Computed values

Calculations on Li<sub>2</sub>MgZnAs<sub>2</sub> (space group P-4m2, no. 115) with DFT-PBEsol yield a CBM effective mass of 0.51 m_0.
Calculations on KRbCdSnCl<sub>6</sub> (space group R3, no. 146) with vdW-DF3-opt2 yield a cell volume per atom of 29.3 Å³ per atom.
With DFT-HSE06, we obtain for γ-Mg<sub>2</sub>GeO<sub>4</sub> a calculated E<sub>g</sub> of 5.21 eV. When Mg2GeO4 (spinel, Fd-3m) is measured, the optical gap is 5.1 eV (film, spectroscopic ellipsometry).
Calculations on NbTi<sub>2</sub>AlB (space group P4/mmm, no. 123) with HSEsol yield a lowest zone-centre optic mode frequency (negative when imaginary) of 172.5 cm⁻¹.
Calculations on B2 KH ((001) biaxial strain, ε = -1.2%) with DFT-r2SCAN yield a cell volume per atom of 18.6 Å³ per atom. Measurements on unstrained KH (Fm-3m) find a volume of 23.15 Å³/atom (diffraction).
With DFT (LDA), we obtain for ZrSeS (space group P2/m, no. 10) (remark: without LO-TO splitting) a top zone-centre optical mode of 322 cm⁻¹.
With DFT-r2SCAN, we obtain for In<sub>6</sub>TeS<sub>12</sub> (space group R-3, no. 148) (remark: doubtful: it relaxed to a cell whose proportions differ from the given one's by over 8%) a lowest zone-centre optic mode frequency (negative when imaginary) of 53.08 cm⁻¹.
With PET-OMat-S (machine-learned potential), we obtain for LaHfNi (space group P4/nmm) an E<sub>f</sub> of -0.33 eV atom⁻¹.
Calculations on KTlIn<sub>2</sub>F<sub>4</sub> (space group Pm, no. 6) with HISS+SOC (remark: doubtful: it includes the strain energy of another functional's geometry) yield a mixing energy relative to KTl<sub>3</sub>F<sub>4</sub> and KIn<sub>3</sub>F<sub>4</sub> in the Pm structure of -13.46 meV/atom.
Calculations on Cd<sub>3</sub>Cu (space group Pmm2, no. 25) with DFT (LDA) yield an electronic DOS in a window of about ±0.2 eV centered on the Fermi energy of 0.231 states/eV per atom, an average Fermi velocity of 13.11 10⁵ m/s, a Drude ħω_p (rms average over x, y and z) of 8.148 eV and a bulk resistivity × MFP, directional mean of 10.48 10⁻¹⁶ Ω m².
With DFT-r2SCAN, we obtain for CrNi<sub>2</sub> (space group P6<sub>3</sub>/mmc, no. 194) (with the lattice vectors of CrRh<sub>2</sub>) an electronic DOS in a window of about ±0.2 eV centered on the Fermi energy of 1.185 states/eV per atom, a near-E<sub>F</sub> spin polarization of 22.43 % and a largest local spin magnetic moment μ<sub>spin</sub> of 2.889 Bohr magnetons.
With PET-OMat-S (machine-learned potential), we obtain for Hf<sub>3</sub>TaC<sub>4</sub> (space group Pmmm, no. 47) an E<sub>f</sub> of -0.95 eV atom⁻¹.
With DFT-PBEsol, we obtain for Mg<sub>3</sub>Pt<sub>2</sub>Au (space group P4/mmm, no. 123) an E<sub>f</sub> of -0.74 eV atom⁻¹.
Calculations on CaF2-type PtGa<sub>2</sub> ([001] axis strained uniaxially by +2%) with DFT-PBEsol yield a ρ(300 K) of 11.3 uOhm cm. When unstrained PtGa2 (Fm-3m) is measured, the resistivity is 19.05 μΩ cm (single crystal, 293 K, four-probe).
Calculations on MgHg4Se5 (space group I-4) with DFT-PBEsol yield a C44 of 21.28 GPa, a Poisson's ratio ν<sub>H</sub> in the Hill approximation of 0.372, a polycrystalline P-wave velocity of 3.100 km s⁻¹, a polycrystalline shear wave velocity of 1.401 km s⁻¹ and a Debye temperature (elastic) of 154.4 K.
With DFT-PBEsol, we obtain for orthorhombic LaGaO<sub>3</sub> a crystal density of 7.258 g/cm3, an average nearest-neighbor distance ⟨d<sub>NN</sub>⟩ of 2.063 angstrom, an a-axis lattice constant of 5.498 angstrom, a unit-cell edge length b of 7.766 angstrom, a c-axis length of 5.500 angstrom and an average distance between La and its 6 nearest neighbours of 2.509 angstrom. Experiment gives it a density of 7.208 g/cm³ (perovskite, from unit-cell volume) and a = 3.89 Å (pseudocubic, pseudocubic cell, on the paper's own axes).